Task: estimate the HSE06 result for tetragonal SnGe3 (tin germanide) (I-42d) (remark: doubtful).
Answer: calculated VBM–CBM gap 0.27 eV

Task: estimate the PBEsol result for tetragonal YRu4Si6 (yttrium ruthenium silicide) (I-42m).
Answer: density of states N(E) averaged over approximately EF ± 0.4 eV 0.363 states/eV per atom

Task: estimate the PBEsol result for tetragonal Pb2Mg2SSe3 (P4mm) ((110) plane strained biaxially by +1.5%).
Answer: volume 24.7 Å3/atom

Task: estimate the SCC-DFTB+LJ (tight binding) result for C18H12N2S2 (P-1).
Answer: calculated VBM–CBM gap 0.77 eV

In the lab, YOI (P4/nmm) shows a = 3.92 Å.
Q: What does rVV10 give for YOI (P4/nmm)?
A: The ρ is 5.327 g/cm³, the average distance from each atom to its closest neighbor is 2.642 angstrom, the lattice constant a is 3.959 angstrom, the c is 9.221 angstrom and the avg. NN distance at the Y site (4 neighbors) is 2.264 angstrom.

Q: What does PET-OMat-S (machine-learned potential) give for tetragonal ZnY2Cu2 intermetallic (P4/mbm)?
A: The elastic stiffness constant C44 is 26.16 GPa and the Poisson's ratio from the Hill-averaged bulk and shear moduli is 0.368.

Q: What does RPA@r²SCAN give for trigonal KNa2Cl3 (potassium sodium chloride) (P-3m1) (remark: doubtful: it includes the strain energy of another functional's geometry)?
A: The formation energy is -2.17 eV per atom.

Q: What does OFR2 give for tetragonal Ti5In4Al intermetallic (P4/mmm) (remark: doubtful: it includes the strain energy of another functional's geometry)?
A: The formation energy is -0.27 eV per atom.

Experimentally, Ir (Fm-3m) has a longitudinal speed of sound of 5.32 km/s (polycrystal), a transverse speed of sound of 3.145 km/s (298 K, quasi-isotropic) and a Debye temperature of 425 K (fcc, 0 K).
Q: What does GFN1-xTB (tight binding) give for fcc iridium?
A: The polycrystalline longitudinal sound velocity is 4.122 km/s, the S-wave velocity of the polycrystalline material is 2.277 km/s and the Debye temperature (elastic) is 304.6 K.

Task: estimate the r²SCAN+rVV10 result for monoclinic SnAsS3 (C2/m).
Answer: average electron effective mass 0.26 m_e

Q: What does HSE06 give for rhombohedral H2TaNbO6 (R3)?
A: The calculated direct gap Eg,dir is 4.423 eV.

Task: estimate the PET-OMat-S (machine-learned potential) result for cubic Cu3AsSe4 (P-43m).
Answer: volume 22.1 Å3/atom

Task: estimate the PBEsol result for orthorhombic MnCo8Pt2Pd intermetallic (Amm2).
Answer: density of states N(E) averaged over approximately EF ± 0.4 eV 1.169 states/eV per atom, near-EF spin polarization -45.10 % and highest spin magnetic moment among all atomic sites 3.133 μ_B

Task: estimate the rMS-RPBEl result for Co7Ga (I4/mmm) (remark: doubtful: it includes the strain energy of another functional's geometry).
Answer: formation energy -0.07 eV per atom

Q: What does HSE06+D3 give for monoclinic C5H5F3Zr (P2_1/m) (at p = 1.5 GPa)?
A: The volume is 10.6 Å3/atom.

Q: What does r²SCAN+D3(BJ) give for tetragonal Y2OS2 (P4/nmm) (fixed Bi2OS2 cell) (remark: doubtful)?
A: The hole effective mass (harmonic mean over directions) is 1.128 m_e.

Task: estimate the PBEsol result for rhombohedral USn intermetallic (R-3m) (+1.6% uniaxial strain parallel to [0001]).
Answer: volume 22.9 Å3/atom

Q: What does HSE06 give for trigonal Cs3H2F (P-3m1)?
A: The optical absorption threshold at 10 per micron is 4.145 eV, the reflectivity at 589 nm is 5.893 %, the refractive index at 589 nm is 1.641, the extinction coefficient κ (λ = 589 nm) is 0.000, the refractive index at 193 nm is 1.745 and the extinction coefficient κ (λ = 193 nm) is 0.617.

Task: estimate the Stillinger-Weber (force field) result for tetragonal Hg4S2SeTe (I-42m).
Answer: bulk modulus B0 56 GPa

Measurements on unstrained SrRuO3 (Pnma) find an ordered moment of 1.4 μB (for Ru, neutron powder diffraction).
Q: What does r2SCAN give for tetragonal SRO (I4/mcm) ((100) plane strained biaxially by +2.4%)?
A: The density of states N(E) averaged over approximately EF ± 0.2 eV is 0.277 states/eV per atom, the near-EF spin polarization is -73.89 %, the highest spin magnetic moment among all atomic sites is 1.480 μ_B and the direction-averaged in-plane stress σip (positive for tension) is 6.911 GPa.

Task: estimate the r2SCAN result for trigonal IrCu4Ag intermetallic (P3m1) (uniaxial ε_[11-20] = +3%, ε⊥ = 0).
Answer: average distance from each atom to its closest neighbor 2.571 angstrom, min. Ir–1NN distance 2.635 angstrom and longest Ir–X distance (X = first-shell neighbor) 2.944 angstrom

Q: What does PET-OMAD-S (machine-learned potential) give for rhombohedral InGaAl5P7 (indium gallium aluminum phosphide) (R3m)?
A: The formation energy is -0.48 eV per atom.

Task: estimate the r²SCAN+rVV10 result for monoclinic CoPtBr6 (cobalt platinum bromide) (C2/m) (AFM stacking of FM (001) layers).
Answer: volume 28.0 Å3/atom

Q: What does r2SCAN give for orthorhombic TaRh2B4 (tantalum rhodium boride) (Immm) (fixed TaCo2B4 cell)?
A: The calculated VBM–CBM gap is 0.00 eV.

Q: What does EAM (force field) give for PdPt6 (C2/m) (remark: without LO-TO splitting)?
A: The top zone-centre optical mode is 183 cm⁻¹.

Q: What does CAM-B3LYP give for orthorhombic Mg2CdHg2Te5 (magnesium cadmium mercury telluride) (F222)?
A: The calculated VBM–CBM gap is 3.83 eV.

Task: estimate the vdW-DF2 result for rhombohedral Sc4NiZnAlGa (R3m).
Answer: calculated VBM–CBM gap 0.00 eV

Task: estimate the PBEsol result for Rb2InH5 (P4/mmm).
Answer: Debye temperature (elastic) 237.8 K

Task: estimate the HSE06 result for orthorhombic Cs2MgIBr3 (Immm) (at p = 1.5 GPa).
Answer: optical absorption threshold at 10 per micron 5.986 eV, reflectivity at 589 nm 8.049 %, refractive index at 589 nm 1.792, extinction coefficient κ (λ = 589 nm) 0.000, refractive index at 193 nm 2.361 and extinction coefficient κ (λ = 193 nm) 0.324

Task: estimate the PBEsol result for LaYIr2Zn (Pmmn).
Answer: density of states N(E) averaged over approximately EF ± 0.4 eV 0.582 states/eV per atom

Measurements on Co (P63/mmc) find an ordered moment of 1.71 μB (powder, for Co).
Q: What does PBEsol give for hcp cobalt (P6_3/mmc)?
A: The density of states N(E) averaged over approximately EF ± 0.2 eV is 0.832 states/eV per atom, the mean magnitude of the group velocity on the Fermi surface is 3.806 10⁵ m/s, the near-EF spin polarization is -60.70 %, the highest spin magnetic moment among all atomic sites is 1.613 μ_B and the relative energy E_rel (reference: Pm-3n structure) is -111.4 meV atom⁻¹.

Task: estimate the r2SCAN result for triclinic C4H5N3O2 (P1) (at p = 4 GPa).
Answer: calculated direct gap Eg,dir 2.215 eV